{"compound": "TlCuTe", "space_group": "P4/nmm", "method": "PBE", "density [g/cm3]": 7.94, "energy above the convex hull of competing phases [meV atom⁻¹]": 53, "cohesive energy (E_coh) [eV/atom]": 2.78}
{"compound": "AlSiTe3", "space_group": "R-3", "system": "gap: HSE06, wavelength: 589, thickness: 500", "method": "r2SCAN+rVV10 with independent particles and HSE06's gap, where absorption reaches 1 per μm", "remark": "by direct transitions alone, 0.29 eV above the indirect gap", "E(α = 1 μm⁻¹) [eV]": 2.10}
{"compound": "Rb3Mn2AuF12", "space_group": "Pmm2", "method": "r2SCAN+U", "magnetization M [μB/atom]": 0.33}
{"compound": "KVO₂", "space_group": "R3̄m", "method": "r2SCAN", "K0 [GPa]": 120, "shear modulus [GPa]": 70, "Young's modulus E [GPa]": 176}
{"compound": "SbAsO₃", "space_group": "Pna2₁", "method": "r2SCAN", "calculated band gap [eV]": 2.98}
{"compound": "KNi₂S₂", "space_group": "I4/mmm", "method": "PBE", "highest magnetic moment on any atom [μB]": 0.61, "μ0M [T]": 0.00, "abs(P(EF)) [%]": 0.0, "energetic preference for ferromagnetism over the lowest-lying alternative ordering [meV per magnetic atom]": -8}
{"compound": "strontium tetrafluoroberyllate (SrBeF₄)", "space_group": "P4/nbm", "method": "PBE", "calculated band gap [eV]": 6.90}
{"compound": "dolomite-type MgSn(BO₃)₂", "measured": "volume = 9.55 Å³/atom (diffraction)", "method": "r2SCAN", "volume per atom [Å³ per atom]": 9.6}
{"compound": "Na₂BO₂(OH)", "space_group": "Pnma", "method": "G0W0 with the Bethe-Salpeter equation (from r2SCAN)", "calculated G0W0+BSE optical gap [eV]": 6.55, "lowest direct excitonic transition energy from G₀W₀ and the Bethe–Salpeter equation [eV]": 6.55, "calculated excitonic binding energy entering the optical bandgap [eV]": 1.08}
{"compound": "Ruddlesden–Popper Rb₂La₂Ti₃O₁₀", "method": "r2SCAN+rVV10", "K0 [GPa]": 113}
{"compound": "La2Ga3Si", "space_group": "P6/mmm", "method": "r2SCAN", "magnetization M [μB/atom]": 0.00}
{"compound": "YSc₅Ni₂", "space_group": "Amm2", "method": "PBE", "density [g/cm3]": 4.13, "energy above the convex hull of competing phases [meV atom⁻¹]": 40, "cohesive energy (E_coh) [eV/atom]": 4.53, "N(EF) [per eV per atom]": 1.61}
{"compound": "Sr₇NiSn", "space_group": "I4/mmm", "method": "r2SCAN", "volume per atom [Å³ per atom]": 44.9}
{"compound": "CsHgCl", "space_group": "P6₃/mmc", "method": "r2SCAN", "magnetization M [μB/atom]": 0.00}
{"compound": "zinc dihydroxide (Zn(OH)₂)", "space_group": "R3̄m", "measured": "Zn(OH)2 (P212121): volume = 10.65 Å³/atom (50 K, diffraction)", "method": "r2SCAN+rVV10", "volume per atom [Å³ per atom]": 8.2}
{"compound": "germanium monoarsenide (GeAs)", "space_group": "P6₃/mmc", "method": "optB86b-vdW", "magnetization M [μB/atom]": 0.00}
{"compound": "TiAu₂", "space_group": "Immm", "method": "r2SCAN", "calculated band gap [eV]": 0.00}
{"compound": "Mg3Ni4O8", "space_group": "R-3m", "method": "r2SCAN", "volume per atom [Å³ per atom]": 9.5}
{"compound": "EuZnF4", "space_group": "I41/a", "method": "r2SCAN", "volume per atom [Å³ per atom]": 14.4}
{"compound": "CsCr₂F₆", "space_group": "Imma", "method": "PBE+U", "calculated Eg (direct) [eV]": 0.48}
{"compound": "Li₅SmWOs", "space_group": "P4/nmm", "method": "the learned potential PET-OMat, at its own relaxed structure and not DFT's", "MLIP-relaxed volume [Å³ per atom]": 20.45, "formation energy ΔEf with structures relaxed and evaluated by a machine-learned interatomic potential [eV/atom]": 0.028, "energy relative to competing phases from a machine-learning potential at its own optimized geometries [meV atom⁻¹]": 76}
{"compound": "Cu3BrCl2", "space_group": "I-4m2", "method": "r2SCAN+rVV10", "volume per atom [Å³ per atom]": 19.9}
{"compound": "LiGdCu₂F₈", "space_group": "I422", "method": "r2SCAN", "volume per atom [Å³ per atom]": 11.9}
{"compound": "LuCu₆O₈Cl", "space_group": "Fm3̄m", "method": "r2SCAN", "density [g/cm3]": 6.26, "energy above the convex hull of competing phases [meV atom⁻¹]": -42, "cohesive energy (E_coh) [eV/atom]": 4.52, "N(EF) [per eV per atom]": 0.12}
{"compound": "Mo₄NiB₃", "space_group": "I4/mcm", "method": "r2SCAN", "volume per atom [Å³ per atom]": 11.0}
{"compound": "LaIrAs₂", "space_group": "Pnma", "method": "r2SCAN", "density [g/cm3]": 9.30, "cohesive energy (E_coh) [eV/atom]": 5.18, "N(EF) [per eV per atom]": 0.379}
{"compound": "CaTh₂I₆", "space_group": "C2/m", "method": "r2SCAN+rVV10", "magnetization M [μB/atom]": 0.00}
{"compound": "RbBiO2", "space_group": "R-3m", "method": "HSE06", "calculated band gap [eV]": 1.69}
{"compound": "Rb2NaCuCl6", "space_group": "P-3m1", "method": "r2SCAN+rVV10", "volume per atom [Å³ per atom]": 26.6}
{"compound": "TiSiO4", "space_group": "I41/amd", "method": "r2SCAN", "shear modulus [GPa]": 108, "Young's modulus E [GPa]": 284}
{"compound": "KZnAs", "space_group": "P6₃/mmc", "method": "r2SCAN", "K0 [GPa]": 36}
{"compound": "Hg2OCl", "space_group": "C2/c", "method": "r2SCAN+rVV10", "formation enthalpy [eV/atom]": -0.60}